First-principles data

Neutral N_i in ThGa (space group Pnma) (32-atom cell) was studied in r²SCAN+rVV10, where its DOS near EF (about ±0.4 eV) equals 0.749 states/eV per atom. A sheet of In4Se3S (space group C2/m) (1 layer) was studied in r²SCAN+D3(BJ) (remark: doubtful), where its valence band maximum below the vacuum level equals 6.35 eV. As_Ge in ordered Si0.5Ge0.125Sn0.375 (space group Cm) (1 in 4) was studied in rVV10 (remark: doubtful: it includes the strain energy of another functional's geometry), where its energy of substitution equals 0.38 eV. Within PBE+D3(BJ), a (010)-oriented Al6As5P surface (space group Cm) (12.1 Å film) (remark: doubtful: it includes the strain energy of another functional's geometry) is found to have a surface energy per unit area of 0.98 J/m2. A (11-20)-oriented surface of FePd (iron palladium) (space group R-3m) (6.8 Å film) was studied in DFT-PBEsol, where its net magnetic moment μ equals 1.69 μB per atom. Within rVV10, Hg_Ga (site 5 of 5) in In2Ga5AlSe8 (space group P3m1) (1 in 20) (remark: doubtful: the moment doesn't fit the electron count, so bands are partly filled on this k-mesh) is found to have a net μ_spin per cell of 0.552 μ_B and a maximum local spin moment of 0.032 μ_B. Within DFT-PBE, a (100)-oriented ordered PbS0.4Se0.6 surface (space group I4/mmm) (4.3 Å film) is found to have a valence band maximum below the vacuum level of 4.72 eV. Within rev-vdW-DF2, a free-standing 2D crystal of 2H-molybdenum ditelluride (space group P6_3/mmc) (3 layers) is found to have an electron affinity (EA) of 4.16 eV. In experiments on MoTe2 (P63/mmc), the electron affinity is 4.14 eV (film, 5.6 nm, UPS valence edge combined with the Tauc gap). Within SevenNet-0 (machine-learned potential), ordered W0.5Mo0.5 (space group P2/m) is found to have an average volume per atom of 16.1 A^3/atom. The (100) surface of TiMoC (space group I-4m2) (6.3 Å film) was studied in DFT-PBEsol, where its DOS near EF (about ±0.2 eV) equals 0.785 states/eV per atom. Within rev-vdW-DF2, a neutral C vacancy (site 2 of 2) in graphite (C) (space group P63/mmc) (36-atom cell) (remark: doubtful: the moment doesn't fit the electron count, so bands are partly filled on this k-mesh) is found to have a net μ_spin per cell of 1.463 μ_B and a maximum local spin moment of 0.222 μ_B. Within PET-OMat-S (machine-learned potential), Nb4CN2 (space group I-4m2) is found to have a bulk modulus B0 of 249 GPa. Cd_Al (site 2 of 2) in ScInAl4N6 (space group Cm) (8.33% Cd) was studied in DFT-PBE, where its net μ_spin per cell equals 0.999 μ_B and its maximum local spin moment equals 0.263 μ_B. RbCdF3 (rubidium cadmium fluoride) (space group Pm-3m) was studied in DFT-PBE, where its maximum zone-centre vibrational frequency of the computational cell equals 468.2 cm⁻¹. Within DFT-r2SCAN, V2CN (space group P4/mmm) is found to have a DOS near EF (about ±0.2 eV) of 0.658 states/eV per atom and an avg. Fermi velocity vF of 4.656 10⁵ m/s. Within HSE06@PBE, a sheet of BN (space group P-6m2) (3 layers) is found to have a calculated energy gap of 5.73 eV. Experiment gives BN (P-6m2) an optical gap of 5.83 eV (film, 1 layer, UV-vis absorption). Within PET-MAD-S 1.6 (machine-learned potential), neutral V_Ge (4-fold site) in gamma-germanium nitride (space group Fd-3m) (28-atom cell, N-rich) is found to have an E_form of 8.24 eV. W2MoGe6 (space group C222) was studied in DFT-PBE, where its average volume per atom equals 15.5 A^3/atom. Neutral V_Os in OsPt4 (space group R-3m) (35-atom cell) was studied in DFT-PBEsol, where its DOS near EF (about ±0.4 eV) equals 1.136 states/eV per atom. A slab model of the (10-10) surface of MgO (magnesium oxide) (about 12 Å thick, with Zn for the outermost Mg) was studied in DFT-r2SCAN, where its electron affinity (EA) equals 3.25 eV. a (11-20)-oriented CsKPtCl3Br3 surface (space group R3m) (15.0 Å film) was studied in HSEsol, where its calculated energy gap equals 2.76 eV. A free-standing 2D crystal of HfTaS2Te2 (space group P2/m) (2 layers) was studied in PBE+D3(BJ), where its DOS near EF (about ±0.2 eV) equals 0.523 states/eV per atom. Within DFT-PBEsol, the (010) surface of SnSi2Ge3 (space group Cm) (8.1 Å film, hydrogen-capped) is found to have a valence band maximum below the vacuum level of 4.53 eV. A free-standing 2D crystal of CdI2-type platinum diselenide (3 layers) was studied in DFT-PBE (remark: doubtful), where its electron work function equals 4.58 eV.